{"formula": "Cd6HgTe7", "sg": "R3", "xc": "r2SCAN+rVV10", "incompressibility [GPa]": 43}
{"formula": "tetragonal YC2", "sg": "I4/mmm", "case": "compare: mixture", "xc": "PBEsol", "DFT energy gap at the PBEsol level [eV]": 0.00, "experiment": "band gap 0 eV (a metal, no gap)"}
{"formula": "Fe3Ta2Ge2(11-20) slab", "sg": "R3m", "case": "spin-unpolarized", "xc": "r2SCAN", "WF [eV]": 4.46}
{"formula": "BaCa(CO3)2", "sg": "P321", "xc": "r2SCAN", "mass per unit volume [g/cm³]": 3.70, "energy above the convex hull of competing phases [meV atom⁻¹]": 0, "cohesion energy [eV atom⁻¹]": 6.08, "experiment": "density 3.6 g/cm³ (paralstonite)"}
{"formula": "Ni20BaN4", "sg": "P4/mmm", "xc": "r2SCAN", "remark": "the magnetic order is undecided", "site magnetic moment (max.) [Bohr magnetons]": 0.82, "volume magnetization μ0M [T]": 0.30, "absolute DOS spin polarization at EF [%]": 56, "energy by which FM order is favored over the best competing order [meV per magnetic atom]": 0.0}
{"formula": "VScO3", "sg": "R-3", "case": "neutral Sc vacancy defect", "xc": "r2SCAN", "net magnetic moment of the vacancy supercell relative to the pristine supercell [Bohr magnetons]": -3}
{"formula": "AlZnCd2MgLiS6", "sg": "P1", "case": "P incorporated on the S sublattice", "xc": "r2SCAN+rVV10, against HSE06's band edges", "acceptor ionization energy [eV]": 1.23, "depth of the deepest CTL from the closest band edge [eV]": 1.23, "peak position of the acceptor luminescence band [eV]": 1.79, "classical barrier for nonradiative carrier capture [eV]": 2.20}
{"formula": "Ca4V2O9", "sg": "P21/c", "xc": "r2SCAN+U", "incompressibility [GPa]": 67}
{"formula": "NaLi2Al3Sb2Te2Br2", "sg": "P-4m2", "xc": "r2SCAN+rVV10", "mass per unit volume [g/cm³]": 3.67, "energy above the convex hull of competing phases [meV atom⁻¹]": 39, "cohesion energy [eV atom⁻¹]": 3.34}
{"formula": "ordered BeSe0.25S0.75", "sg": "P-43m", "xc": "r2SCAN+rVV10", "net spin moment [μB per atom]": 0.00}
{"formula": "ordered ZnTe0.125Se0.5S0.375", "sg": "P3m1", "xc": "the study of doping limits (r2SCAN, against HSE06's band edges)", "p-type dopability limit above the valence band edge [eV]": -1.09, "upper limit of the Fermi level under n-type doping, measured down from the CBM [eV]": 0.09}
{"formula": "V2ScO4", "sg": "P3_1", "xc": "r2SCAN", "remark": "the magnetic order is undecided", "site magnetic moment (max.) [Bohr magnetons]": 2.04, "volume magnetization μ0M [T]": 0.15, "energy by which FM order is favored over the best competing order [meV per magnetic atom]": -125}
{"formula": "Na3C26(BH4)2", "sg": "P3", "xc": "r2SCAN+rVV10", "V/N [Å³/atom]": 9.5}
{"formula": "Sn3Ca24XeO32", "sg": "P4/mmm", "xc": "r2SCANh", "calculated energy band gap [eV]": 2.47}
{"formula": "SrGeO3", "sg": "P-1", "xc": "r2SCAN", "formation energy per atom [eV atom⁻¹]": -2.52}
{"formula": "Cu3AgO4", "sg": "Pmmm", "xc": "r2SCAN", "modulus of rigidity [GPa]": 19, "Young modulus [GPa]": 54}
{"formula": "Heusler SnMnRh2(331) slab", "xc": "r2SCAN", "E_surf [J m⁻²]": 1.71}
{"formula": "Mo8PbBa23O48", "sg": "P1", "xc": "r2SCANh", "V/N [Å³/atom]": 16.5}
{"formula": "Mn7Ni2Al7", "sg": "Pmm2", "xc": "r2SCAN", "formation energy per atom [eV atom⁻¹]": -0.31}
{"formula": "AgAsS", "sg": "Pnma", "xc": "r2SCAN", "net spin moment [μB per atom]": 0.00}
{"formula": "Sc2Ta2AlC2Cl", "sg": "P63/mmc", "xc": "r2SCAN", "incompressibility [GPa]": 145}
{"formula": "TaLa3S7", "sg": "P6_3", "xc": "r2SCAN", "modulus of rigidity [GPa]": 22, "Young modulus [GPa]": 59}
{"formula": "Nb2ScO6(11-1) slab", "sg": "P2_1/c", "xc": "r2SCAN", "WF [eV]": 4.41}
{"formula": "chalcopyrite CdGeAs2", "sg": "I-42d", "xc": "r2SCAN", "mass per unit volume [g/cm³]": 5.50, "energy above the convex hull of competing phases [meV atom⁻¹]": -21, "cohesion energy [eV atom⁻¹]": 2.82, "experiment": "density 5.6 g/cm³ (chalcopyrite, 298 K, crystalline)"}